{"compound": "NbO6Sr2Ti", "space_group": "I4/m", "system": "(001) plane strained biaxially by +1%", "method": "SevenNet-0 (machine-learned potential)", "strain energy per atom [meV atom⁻¹]": 2.019, "average in-plane stress (tensile positive) [GPa]": 2.498}
{"compound": "MgPd", "space_group": "P4/mmm", "method": "GGA-PBE", "average volume per atom [A^3/atom]": 16, "measured": "MgPd (Pm-3m): volume 15.19 Å³/atom (diffraction)"}
{"compound": "spinel Cr2Se4Zn", "system": "uniaxial strain ∥ [111]: -2.4%", "method": "SevenNet-0 (machine-learned potential)", "average volume per atom [A^3/atom]": 21}
{"compound": "NbO6SnSr2", "space_group": "Pmm2", "method": "SevenNet-0 (machine-learned potential)", "remark": "doubtful", "bulk modulus [GPa]": 140}